DFT results

At the PET-MAD-S 1.6 (machine-learned potential) level, Ti2Si in I4/mcm, tetragonal shows a formation energy of -0.71 eV/atom.

According to EAM (force field), Zr2Co2Au in Immm, orthorhombic (remark: doubtful: it relaxed to a cell whose proportions differ from the given one's by over 8%) has a lowest optical phonon at the zone centre (negative if imaginary) of 19.32 cm⁻¹.

Experimentally, Sr3SiO (Pnma) has a volume of 25.54 Å³/atom (diffraction). At the LDA level, Sr3SiO in Imma, orthorhombic shows a volume of 23.9 Å³/atom.

At the HSE06 level, Mg2CoSn in P63/mmc, hexagonal (-2% strain applied along the [11-20] axis) shows a theoretical band gap of 0.00 eV.

According to PBEsol, Sc2AlN3 in I4/mmm, tetragonal (+2.25% strain applied along the [001] axis) has an energy relative to the unstrained cell of 4.996 meV/atom and a uniaxial stress, positive in tension of 6.766 GPa.

According to WC, Sc2FeCuCo4C2 in I4/mmm, tetragonal has a density of states within about 0.2 eV of the Fermi level of 0.614 states/eV per atom.

According to PBEsol, Zr3S2Se3Te in P3m1, trigonal has a density of states within about 0.2 eV of the Fermi level of 0.201 states/eV per atom.

At the RPA@r2SCAN level, TaNb2Mn in Immm, orthorhombic shows a formation energy of -0.06 eV/atom.

According to PET-OMAD-S+D3(BJ) (machine-learned potential), K2HSeI in P21/m, monoclinic has a volume of 29.0 Å³/atom.

At the PBEsol level, Sr2AlNbO6 in Fm-3m, cubic shows a lowest optical phonon at the zone centre (negative if imaginary) of -47.95 cm⁻¹.

At the PET-OMAD-S (machine-learned potential) level, Ta5NbN6 in P-6, hexagonal shows a lowest optical phonon at the zone centre (negative if imaginary) of 152.2 cm⁻¹.

As measured, unstrained BeO (P63mc) has a band gap of 10.59 eV (ground-state structure, not zinc-blende; at Γ). At the DD-RSH-CAM level, alpha-BeO (under biaxial strain of +1% in the (10-10) plane) shows a theoretical smallest direct gap of 11.74 eV.